First-principles data

Crystal; Symmetry; System; Functional; Remark; Result; experiment
monoclinic Ti3Mo5CN7; #8; (010) in-plane biaxial strain of +3.6%; revTPSS; -; DOS near E_F (about ±0.4 eV) 0.381 states/eV per atom; -
trigonal HfTeSe; #156; -; LDA; -; "DOS near E_F (about ±0.2 eV) 0.216 states/eV per atom; average v_F 3.972 10⁵ m/s"; -
Li3Sb; Fm-3m; on the lattice of Li3Bi; PBE; -; bulk elastic modulus 24 GPa; -
rhombohedral CdHgSSe; #160; -1% [0001] uniaxial strain; Stillinger-Weber (force field); -; lowest ω_opt(Γ) (< 0 if imaginary) 64.95 cm⁻¹; -
rhombohedral HgCd2Zn2S5; #160; (0001) in-plane biaxial strain of +2%; PBE; -; "reciprocal of the direction-averaged inverse hole effective mass 0.287 m0; E(ε) − E(0) 5.230 meV atom⁻¹; ⟨σ_∥⟩ (tension positive) 1.888 GPa"; -
orthorhombic GeNb3C3Sn; #25; fixed GePb3C3Sn cell; LDA; -; DOS near E_F (about ±0.2 eV) 0.528 states/eV per atom; -
Cu3Zn2Al5; Cm; +1.2% uniaxial strain along [001]; PET-OMAD-S (machine-learned potential); -; "E(ε) − E(0) 0.464 meV atom⁻¹; uniaxial stress (tension positive) 0.842 GPa"; -
tetragonal ZrNbCN; #123; -1% [001] uniaxial strain; PBEsol; without LO-TO splitting; highest-frequency Γ mode without LO–TO splitting 590 cm⁻¹; -
ZrHfCN; P4/mmm; -; LDA (VWN); -; "DOS near E_F (about ±0.2 eV) 0.237 states/eV per atom; average v_F 8.429 10⁵ m/s"; -
Ti3SeS5; -; atomically thin sheet, fixed Hf3SeS5 cell; PBEsol; -; computed minimum direct energy gap 0.448 eV; -
BiSbSeTe2; -; sheet, +3.2% uniaxial strain in its plane, at right angles to a shortest lattice vector, other dimensions held; HSE06@PBE; -; computed band gap 0.91 eV; -
Fe3CoPd3Ni5; Pmm2; -; LDA; -; computed band gap 0.00 eV; -
WMoN2; P-3m1; +0.5% uniaxial strain along [0001]; revPBE; -; "DOS near E_F (about ±0.2 eV) 0.455 states/eV per atom; average v_F 7.202 10⁵ m/s"; -
K2HgSiSe4; I-4; -; PET-MAD-S 1.6 (machine-learned potential); -; "second-order elastic constant C11 43.05 GPa; second-order elastic constant C12 30.99 GPa; second-order elastic constant C13 18.86 GPa; second-order elastic constant C33 22.68 GPa; second-order elastic constant C44 11.23 GPa"; -
MoSe2; -; sheet, +1.5% biaxial strain in its plane; PET-OMat-S+D3(BJ) (machine-learned potential); -; "E(ε) − E(0) 5.705 meV atom⁻¹; mean in-plane stress (σ_xx + σ_yy)/2 (negative in compression) 1.904 N/m"; -
cubic HgSe2; #205; -; LDA; -; average volume per atom 24.3 Å^3/atom; -
monoclinic LuScSi2O7; #5; (001) in-plane biaxial strain of +1.5%; PBEsol; -; computed band gap 4.68 eV; -
Sn4S5Se3; Cm; -3% uniaxial strain along [010]; PET-OMAD-S+D3(BJ) (machine-learned potential); -; average volume per atom 21.8 Å^3/atom; -
orthorhombic TiNbO4; #51; -1.5% [010] uniaxial strain; SCAN; doubtful: the average over energy may be far from the value at the Fermi level itself, and can even change the other way; DOS near E_F (about ±0.4 eV) 0.600 states/eV per atom; -
trigonal potassium tellurite (K2TeO3); #147; -4.5% biaxial strain parallel to (0001), zero out-of-plane strain; PBEsol; -; static dielectric constant ε_0 6.8; -
macedonite (lead titanate); -; (001) in-plane biaxial strain of +1%; PBEsol; without LO-TO splitting; highest-frequency Γ mode without LO–TO splitting 626 cm⁻¹; unstrained PbTiO3 (tetragonal perovskite, P4mm): highest zone-centre phonon = 626.8 cm⁻¹ (ceramic, 300 K, unpolarised Raman)
Na2CO3; C2/m; -0.75% biaxial strain in the (001) plane; PET-OMat-S+D3(BJ) (machine-learned potential); -; average volume per atom 11.3 Å^3/atom; unstrained Na2CO3 (C2/m): volume = 11.56 Å³/atom (295 K, diffraction)
rhombohedral LiHSbNbO6; #146; -; SevenNet-l3i5+D3(BJ) (machine-learned potential); -; average volume per atom 9.8 Å^3/atom; -
hexagonal hafnium nitride (HfN); #194; ε = +3.6% along [0001], all other strain components zero; PBEsol; without LO-TO splitting; highest-frequency Γ mode without LO–TO splitting 599 cm⁻¹; -
SnSiO4; Cmmm; -; LDA; -; "unit-cell parameter a 6.231 Å; unit-cell edge length b 6.385 Å; lattice constant c 2.941 Å; ρ_calc 5.984 g/cm^3; mean NN distance 1.827 Å"; -
trigonal NiCuIn; #156; -; RPBE; doubtful: it includes the strain energy of another functional's geometry; formation energy from the elements 0.06 eV per atom; -
trigonal SnSi5; #156; (0001) in-plane biaxial strain of +2.4%; AM05; -; computed minimum direct energy gap 0.243 eV; -
monoclinic Y2GeSiO7; #8; (001) in-plane biaxial strain of -1%; PBEsol; -; "E(ε) − E(0) 1.612 meV atom⁻¹; ⟨σ_∥⟩ (tension positive) -1.804 GPa"; -
orthorhombic DyHf2Zr; #25; -; PBEsol; -; "unit-cell parameter a 3.203 Å; unit-cell edge length b 5.120 Å; lattice constant c 5.636 Å; ρ_calc 10.97 g/cm^3; mean NN distance 3.137 Å; shortest Dy–neighbor distance in the first coordination shell 3.184 Å"; -
rhombohedral RbLuF4; #166; -; PBEsol; -; electron effective mass m* 0.49 m0; -
tetragonal beryllium sulfate (BeSO4); #82; -2% [110] uniaxial strain; PBE; -; computed minimum direct energy gap 7.356 eV; -
trigonal ScAlN2; #156; at a pressure of 12 GPa; PBE; -; "lowest ω_opt(Γ) (< 0 if imaginary) 212.5 cm⁻¹; orientationally averaged electronic relative permittivity ε_r,∞ 5.857"; -